First-principles data

| Compound | Space group | System | Functional | Theoretical electronic band gap [eV] | lab value |
|---|---|---|---|---|---|
| rutile SnO2 | P42/mnm | (101) surface, 13.3 Å film | HSE06 | 2.33 | bulk SnO2 (rutile, P42/mnm): band gap = 3.7 eV (0 K) |
| tetragonal W4VSi3 | I4/mcm | (101) slab, 10.7 Å slab | HSE06 | 0.00 | - |
| Ca3Pt4Ga2 | C2/m | (110) surface, 7.8 Å film | HSE06 | 0.00 | - |
| orthorhombic CdMgSSe | Pmn2_1 | (100) slab, 6.2 Å slab | HSEsol | 3.18 | - |
| monoclinic CrSb3Se6S2 | C2/m | - | mBEEF | 0.00 | - |
| In4SbTe3 | I4/mmm | (100) surface, 9.2 Å film | r²SCAN+SOC | 0.00 | - |
| Pt3S2Te3Se | - | sheet | HSE06 | 0.95 | - |
| orthorhombic PdIrSi2 | Pmc2_1 | (110) slab, 9.0 Å slab | HSE06 | 0.00 | - |
| monoclinic Al2Ni3Co2 | C2/m | - | HISS | 0.00 | - |
| tetragonal NiPdP | P4/nmm | (100) slab, 7.1 Å slab | HSE06 | 0.00 | - |
| Fe8Zn | I4/mmm | (110) surface, 11.9 Å film | HSE06 | 0.00 | - |
| MgVN2 | R-3m | (11-20) surface, 4.3 Å film | HSE06 | 1.51 | - |
| Ni2PdZr2 | - | (100) surface slab, thickness t ≈ 10 Å (ordered-cell indices), Fe substitution at the outermost Ni sites | HSE06 | 0.00 | - |
| tetragonal Ga2BAs3 | I-4m2 | (100) slab, 5.6 Å slab | HSE06 | 0.00 | - |
| RuPdZnGa | F-43m | (110) surface, 6.4 Å film | r²SCAN+rVV10 | 0.00 | - |
| tungstenite (tungsten disulfide) | P6_3/mmc | ultrathin sheet, number of layers: 2 | HSE06@PBE | 1.98 | WS2 (monolayer 1H, P63/mmc): optical gap = 2.1 eV (monolayer, 78 K, photoluminescence) |